r²SCAN gives MgSb₃Sc₃Te (space group P4/mmm) a cell volume per atom of 25.7 Å3/atom. r²SCAN gives GaGe₃₁ (space group I4̄3m) (spin-paired calculation) a cell volume per atom of 22.9 Å3/atom. HSEsol predicts that olivine-type CaGaO₄Y has a cell volume per atom of 13.7 Å3/atom. r²SCAN predicts that C₅ScW₃Zr (space group Pmn2₁) has a cell volume per atom of 11.1 Å3/atom. HSE gives Hf₃O₂₄RaV₈ (space group P1̄) a cell volume per atom of 14.4 Å3/atom. HSEsol predicts that Ca2Si3O8 (space group P21/c) has a cell volume per atom of 13.6 Å3/atom. r²SCAN gives CuPb₂Tl₂ (space group P4bm) a cell volume per atom of 26.8 Å3/atom. r2SCANh predicts that Cu6Cd6Al6GeS17 (space group Cm) has a cell volume per atom of 20.7 Å3/atom. r²SCAN predicts that HfTa2B2 (space group P42/mnm) has a cell volume per atom of 13.1 Å3/atom. r2SCAN+rVV10 predicts that Al₃CsSb₂Te₂ (space group I4̄m2) has a cell volume per atom of 32.9 Å3/atom. r2SCAN+rVV10 predicts that Ra(NO3)2 (space group P21/m) (no spin) has a cell volume per atom of 15.4 Å3/atom. r²SCAN gives Mg3In2Si3O12 (space group Pnma) a cell volume per atom of 11.5 Å3/atom. r²SCAN gives BaO₂Sc (space group P4/nmm) a cell volume per atom of 17.6 Å3/atom. r²SCAN predicts that Cs₂Te₂Zn (space group Ibam) has a cell volume per atom of 43.4 Å3/atom. r2SCAN+rVV10 gives NaTe₂Tl (space group I4̄2d) a cell volume per atom of 38.7 Å3/atom. r²SCAN gives OZr₃ (space group P6₃/mcm) a cell volume per atom of 18.3 Å3/atom. Experimentally, OZr3 (R-3c) has a volume of 17.83 Å³/atom (diffraction).